Calculations on monoclinic ZnSnGe2N4 (space group Cm) with PET-MAD-S 1.6 (machine-learned potential) yield a formation energy of 0.05 eV atom⁻¹. Calculations on ilmenite-type MnNiO3 (space group R-3) (+3% uniaxial strain along [1-100]) with r²SCAN (remark: not the ground state; doubtful) yield a direction-averaged hole mass m_h (harmonic mean) of 1.812 m_0. With PBE, we obtain for La2O3 (space group P6/mmm) (+2% biaxial strain in the (0001) plane, other dimensions held) a theoretical lowest direct bandgap of 1.900 eV. Measurements on La2O3 (C-form, Ia-3) find an optical gap of 5.6 eV (film, onset of strong absorption, UV absorption edge). With PBE, we obtain for NaMnBi (space group P4/nmm) (-0.75% biaxial strain in the (110) plane) (remark: doubtful: the result may have an error that comes from the set-up or the analysis) a CBM effective mass of 1.24 m_0. Calculations on trigonal hafnium ditelluride (space group P-3m1) (8 GPa) with r2SCAN+rVV10 yield a density of states within about 0.2 eV of the Fermi energy of 0.260 states/eV per atom and an average v_F of 5.924 10⁵ m/s. Calculations on tetragonal LiKTe (space group P4/nmm) (ε_biax = +3% in the (001) plane) with PBEsol yield a lowest Γ-point phonon frequency excluding acoustic modes (imaginary reported as negative) of 69.24 cm^-1, an average electronic part of the relative permittivity of 4.565, a mean long-wavelength refractive index of 2.136 and an extraordinary minus ordinary refractive index of -0.099. Calculations on cubic Hf2CaBaO6 (space group Fm-3m) with PBEsol yield a lowest Γ-point phonon frequency excluding acoustic modes (imaginary reported as negative) of -183.5 cm^-1. Calculations on α-GeSe (space group Pnma) (-4.5% uniaxial strain along [001]) with GW (G0W0@PBEsol) yield a theoretical lowest direct bandgap of 0.903 eV. In the lab, unstrained GeSe (orthorhombic layered, Pnma) shows a smallest direct gap of 1.21 eV (300 K, photoreflectance).